DFT results

With r2SCAN, we obtain for TaFe7Co24 in Pm-3m a largest atomic moment of 3.01 μB, a magnetisation of 1.97 T, a size of the spin polarisation at Fermi level of 57 % and a lead of parallel spins over the best other order of 56 meV per magnetic atom.
With r2SCAN+U, we obtain for chromium tantalate (CrTaO₄) in Cmmm, no. 65 a largest atomic moment of 2.45 μB, a magnetisation of 0.00 T and a lead of parallel spins over the best other order of -6 meV per magnetic atom.
With r2SCAN+rVV10, we obtain for CrVSe3 in P21/m a largest atomic moment of 2.85 μB, a magnetisation of 0.00 T and a lead of parallel spins over the best other order of -5 meV per magnetic atom.
Calculations on B1 Mn2 W1 in Cmcm, no. 63 with r2SCAN+rVV10 yield a largest atomic moment of 1.83 μB, a magnetisation of 0.00 T, a size of the spin polarisation at Fermi level of 0.00 % and a lead of parallel spins over the best other order of -41 meV per magnetic atom.
Calculations on Ni1 O24 Pb7 Ti8 in Pm, no. 6 with B3LYP (remark: the magnetic order is undecided) yield a largest atomic moment of 1.63 μB and a magnetisation of 0.04 T.
With r2SCAN, we obtain for Co1 Fe1 Zr4 in I422, no. 97 a largest atomic moment of 1.52 μB, a magnetisation of 0.00 T and a size of the spin polarisation at Fermi level of 0.00 %.
With r2SCAN, we obtain for Co4 Nd1 Th1 in R3m, no. 160 (remark: 4f moments left out) a largest atomic moment of 1.59 μB and a size of the spin polarisation at Fermi level of 0.00 %.
With r2SCAN+rVV10, we obtain for CrTe5 in P-1 a largest atomic moment of 2.92 μB, a magnetisation of 0.00 T, a size of the spin polarisation at Fermi level of 0.00 % and a lead of parallel spins over the best other order of -43 meV per magnetic atom.
Calculations on Mn3V2O8 in Cmce with r2SCAN+U+rVV10 (remark: the magnetic order is undecided) yield a largest atomic moment of 4.14 μB, a magnetisation of 0.38 T and a lead of parallel spins over the best other order of -19 meV per magnetic atom. When it is measured, the ordered moment is 4 μB (for Mn, 3.04 K, neutron powder diffraction).
Calculations on GdB2O4(OH) in P21 with r2SCAN yield a largest atomic moment of 6.86 μB, a magnetisation of 0.00 T and a lead of parallel spins over the best other order of -1 meV per magnetic atom.
Calculations on Al31 Bi16 Fe1 Sb16 in C2, no. 5 with r2SCAN+rVV10 yield a largest atomic moment of 3.49 μB, a magnetisation of 0.00 T and a lead of parallel spins over the best other order of -13 meV per magnetic atom.
With r2SCAN, we obtain for TmCo2Ge2 in I4/mmm (remark: 4f moments left out) a largest atomic moment of 0.80 μB, a magnetisation of 0.00 T, a size of the spin polarisation at Fermi level of 0.00 % and a lead of parallel spins over the best other order of -9 meV per magnetic atom.